Calculated properties

matlockite-type SrClF (space group P4/nmm) by DFT (r2SCAN) -> electronic permittivity by r2SCAN 2.76; vs measured: electronic permittivity 2.71 (in the basal plane)
sodium sulfide (space group No. 194) by DD-RSH-CAM -> computed excess of the least direct gap over the band gap by DD-RSH-CAM 0.00 eV
Ni7Li2Si3 (space group No. 139) by DFT (r2SCAN) -> largest atomic moment 0.12 μB, magnetisation 0.06 T, size of the spin polarisation at Fermi level 8 %, lead of parallel spins over the best other order 1 meV per magnetic atom
Mn7Ni4CdF24 (space group No. 149) by r²SCAN+U -> magnetic moment 0.75 μB per atom
Eu2IBrF2 (space group No. 129) by r²SCAN+rVV10 (remark: the magnetic order is undecided) -> largest atomic moment 6.77 μB, magnetisation 0.00 T, lead of parallel spins over the best other order 0.0 meV per magnetic atom
Sn2Sc7B10 (space group No. 187) by DFT-PBE -> volume 12.7 Å³ per atom
HfLa3Sb5 (space group No. 162) by r²SCAN+rVV10 -> computed band gap 0.00 eV
FeBa2O3 (space group No. 164) by r²SCAN+U -> volume 16.7 Å³ per atom